First-principles data

According to r2SCAN, triclinic Fe$_{2}$CuNa$_{2}$O$_{6}$ [P1] has a cell volume per atom of 11.0 Å^3/atom.
According to DD-r²SCANH with spin-orbit coupling, Bi3O3(OH)F2 [P1] has an excess of the smallest direct bandgap over the fundamental bandgap at the DD-r2SCANH level of 0.12 eV.
At the r2SCAN level, trigonal IrTeCl [P3m1] shows a theoretical electronic band gap of 1.63 eV.
According to r²SCAN+rVV10, monoclinic Y$_{2}$Br$_{3}$ [C2/m] has a theoretical density of 4.70 g/cc, a signed distance to the hull of all other phases (positive above) of -14 meV/atom and a cohesion energy of 4.39 eV/atom.
According to r²SCAN+rVV10, monoclinic CoCuCsF$_{6}$ [P2$_{1}$] has a cell volume per atom of 14.7 Å^3/atom.
According to r2SCAN, hexagonal Be$_{2}$TaScB$_{2}$ [P$\bar{6}$m2] has a magnetic moment of 0.00 Bohr magnetons per atom.
According to r2SCAN, C2 hydrogen hydrate (H$_{2}$·H$_{2}$O) [P4$_{1}$2$_{1}$2] has a cell volume per atom of 7.3 Å^3/atom.
According to r2SCAN, rhombohedral TaTlO$_{3}$ [R3m] has a cell volume per atom of 15.1 Å^3/atom.
At the r2SCAN level, tetragonal GdB$_{2}$C$_{2}$ [P4/mbm] shows a bulk elastic modulus of 181 GPa.
According to r²SCAN+U, monoclinic Mo$_{2}$CaSrO$_{6}$ [P2$_{1}$/m] has a theoretical density of 5.54 g/cc and a signed distance to the hull of all other phases (positive above) of 14 meV/atom.
According to PBE, xenotime-type DyAsO$_{4}$ has a theoretical density of 6.18 g/cc and a signed distance to the hull of all other phases (positive above) of -190 meV/atom.
At the r2SCAN level, U2MnC3 [Immm] shows a theoretical density of 11.80 g/cc, a signed distance to the hull of all other phases (positive above) of -12 meV/atom, a cohesion energy of 6.42 eV/atom and a density of states at the Fermi energy of 0.57 per eV per atom.
At the r2SCAN level, orthorhombic Y$_{3}$SiTe$_{6}$ [Cccm] shows an enthalpy of formation of -1.30 eV/atom.
According to r²SCAN+U, rhombohedral TiFe$_{11}$Ni$_{12}$O$_{32}$ [R3m] has an enthalpy of formation of -1.56 eV/atom.
At the r2SCAN level, Pa4UOs3 [Im-3m] shows a magnetic moment of 0.18 Bohr magnetons per atom.
At the PBE level, orthorhombic TiSc$_{2}$B$_{5}$ [Cmcm] shows a G of 194 GPa and a modulus of elasticity in tension of 437 GPa.
At the HSE06 level, chrisstanleyite (Pd$_{3}$Ag$_{2}$Se$_{4}$) shows a theoretical direct band gap of 0.54 eV.
According to r²SCAN+U, Sr2FeTaO6 [P4/mmm] has a maximum on-site magnetic moment of 3.79 Bohr magnetons, a magnetisation μ$_{0M}$ of 0.00 T and an energy of the lowest non-ferromagnetic order relative to the ferromagnetic state of -293 meV per magnetic atom.
At the r2SCAN level, L21 SnTiCo$_{2}$ shows a maximum on-site magnetic moment of 1.25 Bohr magnetons, a magnetisation μ$_{0M}$ of 0.42 T, an absolute spin polarisation at the Fermi level of 100 % and an energy of the lowest non-ferromagnetic order relative to the ferromagnetic state of 123 meV per magnetic atom. In the lab, it shows an ordered moment of 1.03 μB (for Co, Moment per Co) and a saturation moment per atom of 0.49 μB.
According to r2SCAN, hexagonal BiBaLi [P6$_{3}$/mmc] has a theoretical density of 5.81 g/cc, a signed distance to the hull of all other phases (positive above) of -67 meV/atom and a cohesion energy of 3.00 eV/atom.
According to HSEsol, orthorhombic AgRbCsBr$_{3}$ [Cmcm] has a theoretical direct band gap of 3.89 eV, a theoretical density of 4.46 g/cc and a signed distance to the hull of all other phases (positive above) of 17 meV/atom.
At the r²SCAN+U level, tetragonal SnMnO$_{4}$ [P$\bar{4}$2$_{1}$m] shows a magnetic moment of 0.00 Bohr magnetons per atom.
According to r2SCAN, tetragonal Sn$_{2}$Au$_{2}$Sr [I4/mmm] has a cell volume per atom of 25.6 Å^3/atom.
At the r2SCAN level, chalcopyrite GaAgSe$_{2}$ [I$\bar{4}$2d] shows a theoretical density of 5.60 g/cc, a signed distance to the hull of all other phases (positive above) of -39 meV/atom and a cohesion energy of 3.23 eV/atom. When it is measured, the density is 5.84 g/cm³ (chalcopyrite, X-ray) and the cohesive energy is 3.651 eV per atom (mass spectrometry).